Formula  Space group  System  Method  Result  measured
Y3Cu2Ga9  C2/m  Sn substituting for Ga (6-fold site), 1 in 18  HSE06 hybrid DFT  substitution energy 0.5 eV  -
AgAlS2  P3m1  -  HSE06 hybrid DFT  computed widest gap near the Fermi level 2.856 eV; computed gap between filled and empty levels 2.856 eV  AgAlS2 (I-42d): band gap = 3.13 eV (single crystal, room-temperature gap)